Compound	Space group	observed	Functional	Remark	Highest zone-center phonon [cm⁻¹]
chalcopyrite CuFeS2	-	-	PBE+U	without LO-TO splitting	317
scheelite CaO4W	-	highest zone-centre phonon = 912 cm⁻¹ (scheelite, single crystal, Raman, Ag mode)	HSE06 hybrid DFT	without LO-TO splitting	949
tellurantimony (Sb2Te3)	-	highest zone-centre phonon = 165.3 cm⁻¹ (rhombohedral layered tetradymite type, single crystal, 300 K, Raman spectroscopy)	r2SCAN meta-GGA	without LO-TO splitting	171
rutile MgF2	P42/mnm	highest zone-centre phonon = 511.2 cm⁻¹ (rutile, single crystal, 300 K, Raman spectroscopy)	DFT (PBE)	without LO-TO splitting	487
NaCl-type BaSe	-	highest zone-centre phonon = 100 cm⁻¹ (infrared reflection TO mode)	PET-MAD, harmonic, on a structure that the potential relaxed and DFT didn't	without LO-TO splitting	109
cubic F2Sr	-	highest zone-centre phonon = 383 cm⁻¹ (fluorite, 300 K)	PET-OMat, harmonic, on a structure that the potential relaxed and DFT didn't	without LO-TO splitting	271
rutile SnO2	P42/mnm	highest zone-centre phonon = 779.5 cm⁻¹ (rutile, powder, 80 K, Raman spectroscopy)	RPBE	without LO-TO splitting	687
monoclinic CuO	C2/c	highest zone-centre phonon = 625 cm⁻¹ (monoclinic (tenorite), powder, 300 K, Raman spectroscopy)	revTPSS	without LO-TO splitting	549
Na2O7Ti3	P2_1/m	-	BLYP	without LO-TO splitting	857
Mg2Si	Fm-3m	highest zone-centre phonon = 266.9 cm⁻¹ (300 K, infrared-active TO mode)	LAK	without LO-TO splitting	294
CrK2O4	Pnma	-	r2SCAN0	without LO-TO splitting	1021
Cs2F6Hf	P-3m1	-	B3LYP	without LO-TO splitting	570